Simulation summary

Ba2 H1 I1 O1 (No. 2), ordered, space group P-1, 57% unlike pairs
functional: r2SCAN meta-GGA
volume: 29.3 Å³/atom

F6 Sn1 Zn1 (No. 148)
functional: BLYP
volume: 14.3 Å³/atom
experimental value: volume 13.55 Å³/atom (diffraction)

cubic YSn₃
functional: r2SCAN meta-GGA
volume: 25.9 Å³/atom

Al1 N4 Sc1 Y2 (No. 12)
functional: PET-OMat-S+D3(BJ) (machine-learned potential)
volume: 12.1 Å³/atom

C7 Si6 Sn1 (No. 44)
functional: PET-OMat-S (machine-learned potential)
volume: 11.2 Å³/atom

Al1 Ga1 O3 (No. 15), +1.6% (001) biaxial strain
functional: DFT (PBEsol)
volume: 10.0 Å³/atom

Ba2 H2 Se1 (No. 139), ε_[100] = -1.6%, uniaxial
functional: r2SCAN meta-GGA
volume: 24.1 Å³/atom

Ca1 Po4 Tl2 (No. 139)
functional: DFT (PBEsol)
volume: 34.7 Å³/atom

N1 Zr6 (No. 162), ε_[11-20] = -0.5%, uniaxial
functional: SevenNet-0 (machine-learned potential)
volume: 21.2 Å³/atom

Ge4 Hf3 Pd4 Zr1 (No. 6), -0.5% (001) biaxial strain
functional: DFT (PBEsol)
volume: 16.4 Å³/atom

Co4 Fe3 Ni5 (No. 123)
functional: MACE-MPA-0 (machine-learned potential)
volume: 11.2 Å³/atom

chalcopyrite MgSiP₂
functional: PET-OMAD-S (machine-learned potential)
volume: 20.7 Å³/atom
experimental value: volume 20.65 Å³/atom (diffraction)

S2 Sc2 Se1 (No. 166)
functional: r2SCAN+D3(BJ)
volume: 22.3 Å³/atom

Co6 Mn5 Pd1 (No. 65)
functional: MACE-MPA-0 (machine-learned potential)
volume: 12.1 Å³/atom

Ru2 Y3 Zn4 (No. 12), +2% (001) biaxial strain
functional: PET-OMat-S (machine-learned potential)
volume: 20.1 Å³/atom

Pt1 Si1 Ta1 (No. 189)
functional: LAK
volume: 15.5 Å³/atom

Al4 O8 Si1 (No. 12)
functional: r2SCAN meta-GGA
volume: 9.5 Å³/atom

Ag2 Al9 Cu4 (No. 12), ε_[010] = +0.75%, uniaxial
functional: r2SCAN meta-GGA
volume: 14.7 Å³/atom

Ag3 F1 S3 Te1 (No. 160)
functional: DFT (PBEsol)
volume: 22.8 Å³/atom

Cu4 Ge1 Ni2 O10 Si1 (No. 8), ε_[001] = +1.5%, uniaxial
functional: r2SCAN meta-GGA
volume: 11.5 Å³/atom

ordered Pd₄Te₀.₅Se₀.₅ (No. 5)
functional: DFT (PBEsol)
volume: 15.6 Å³/atom

C4 Hf5 Mo1 N2 (No. 12)
functional: r2SCAN meta-GGA
volume: 11.8 Å³/atom

Mg2 Pb2 S1 Se3 (No. 99)
functional: PET-OMAD-S (machine-learned potential)
volume: 24.1 Å³/atom

Cd2 K2 Sr1 Te4 (No. 12)
functional: r2SCAN meta-GGA
volume: 36.8 Å³/atom